Simulation summary

Ag6ZnSn (Pmm2, No. 25) by PBEsol → atomic volume 17.1 Å^3/atom
Co3SeSn2Te (R3m, No. 160), -1.5% biaxial strain parallel to (10-10) by PBEsol → atomic volume 16.6 Å^3/atom
In2Bi2Te3 (R-3m, No. 166) by LDA → atomic volume 30.6 Å^3/atom
germanium monosulfide (F-43m, No. 216) by optB88-vdW → atomic volume 28.8 Å^3/atom [experiment: GeS (Pnma): volume 20.48 Å³/atom (diffraction)]
ordered CdS0.5Te0.5 (Cm, No. 8) by PBE → atomic volume 25.6 Å^3/atom
SnWO5 (I4mm, No. 107), at a pressure of 3 GPa by PBE → atomic volume 18.4 Å^3/atom
ordered Sc0.25In0.75N (Pm-3m, No. 221) by PET-MAD-S 1.6 (machine-learned potential) → atomic volume 12.3 Å^3/atom
Al2Ga2P3As (Pm), at 1.5 GPa by PBEsol → atomic volume 20.5 Å^3/atom
ZnSc2SiO6 (I4/m, No. 87) by LDA → atomic volume 9.3 Å^3/atom
CuGaCd (Pmmm), -2.25% biaxial strain in the (001) plane by LDA → atomic volume 16.6 Å^3/atom
copper indium diselenide (Fdd2, No. 43) by MACE-MPA-0 (machine-learned potential) → atomic volume 25.4 Å^3/atom [experiment: CuInSe2 (I-42d): volume 24.30 Å³/atom (293 K, diffraction)]
HfSi2N4 (I-42d, No. 122) by GFN1-xTB (tight binding) (remark: doubtful: it relaxed to a cell whose proportions differ from the given one's by over 8%) → atomic volume 11.6 Å^3/atom